Simulation summary

Within PBE+U, MnAl₂Te₄ (#121) is found to have a largest spin moment on one atom of 4.498 μB.

Mg2Si (Fm-3m) was studied in HSEsol, where its calculated smallest direct gap equals 2.532 eV. Measurements on it find a smallest direct gap of 2.17 eV (roughly, at 77 K, by reflectivity).

In2Si2O7 (C2/m) was studied in GGA-PBE (remark: doubtful), where its hole mass (harmonic mean over directions) equals 5.843 m_e.

Within GGA-PBE, Zr₅TaC₄ (#156) is found to have a density of states within about 0.2 eV of the Fermi level of 0.533 states/eV per atom.

Cs₂LiLuCl₆ (#225) was studied in vdW-DF-C09, where its calculated band gap equals 5.05 eV.

KTlCl₂ (#164) was studied in RPBE, where its elastic Debye temperature equals 137.3 K.

Within GGA-PBE, SnSeO₄ (#62) is found to have an electron effective mass of 0.89 electron masses.

YTaO₄ (#115) was studied in GW (G0W0 from PBE), where its calculated smallest direct gap equals 4.005 eV. In experiments on YTaO4 (C2/c), the band gap is 5.0 eV (transmittance).